DFT results

| Formula | Space group | Case | Theory | Remark | Result | experimental value |
|---|---|---|---|---|---|---|
| gamma-H₄NBr | P4/nmm, #129 | - | DFT (LDA) | - | atomic volume 10 Å³ per atom | volume 11.70 Å³/atom (diffraction) |
| rhombohedral Ba₂Pd₃In | R3̄m, #166 | neutral Pd vacancy (VPd), pure-element reservoirs, 24-atom supercell | r2SCAN+SOC | doubtful: it includes the strain energy of another functional's geometry | formation energy 1.2 eV | - |
| cubic PtPdCu₂ | Fm3̄m, #225 | - | DFT-HSE06 | - | theoretical band gap 0.0 eV | - |
| Ir2Co2PtAl5 | P-1 | Si substituting for Al (next to 6 Al, 3 Co, 4 Ir and 1 Pt), 1 in 15 | DFT-r2SCAN | - | cell parameter a 4.017 Å; cell parameter along the b axis 5.144 Å; lattice constant c 6.957 Å; average distance from the dopant site to its 14 nearest neighbors 2.714 Å; change in average atomic volume -0.241 % | - |
| tetragonal AgIn₅S₄Se₄ | P4̄2m, #111 | substitutional N impurity at the Se site (NSe), 1/8 substitution | vdW-DF2 | doubtful: it includes the strain energy of another functional's geometry | ΔE_sub 2.9 eV | - |
| D022 VAl3 | I4/mmm | Ir substituting for V, 1 in 9 | rev-vdW-DF2 | - | average DOS within approximately ±0.4 eV of the Fermi level 0.319 states/eV per atom | - |
| IrCo2 | C2/m | (001) surface, 17.5 Å film | DFT-r2SCAN | - | total magnetic moment per atom 1.4 μ_B/atom | - |
| orthorhombic Ca₄Co₃NiO₄ | Fmmm, #69 | - | DFT-PBEsol | - | ΔE_f -1.4 eV per atom | - |
| tetragonal LaAu₂ZnGa | I4̄m2, #119 | substitutional Ni impurity at the Au site (NiAu), 1/10 substitution | DFT-r2SCAN | - | cell parameter a 4.350 Å; lattice constant c 10.90 Å; average distance from the dopant site to its 5 nearest neighbors 2.414 Å; change in average atomic volume -1.819 % | - |
| Ag2CuInS4 | I-4 | neutral Ag vacancy (site 2 of 2), 32-atom cell | DFT-HSE06 | - | average DOS within approximately ±0.4 eV of the Fermi level 0.589 states/eV per atom | - |
| orthorhombic Cd₂HgTe₃(100) surface | Pmn2₁, #31 | film 6.9 angstroms in thickness | DFT-r2SCAN | - | CBM depth below vacuum 3.8 eV | - |
| ScNbSi | I4/mmm | neutral Nb vacancy, 30-atom cell | DFT-r2SCAN | - | average DOS within approximately ±0.4 eV of the Fermi level 0.812 states/eV per atom | - |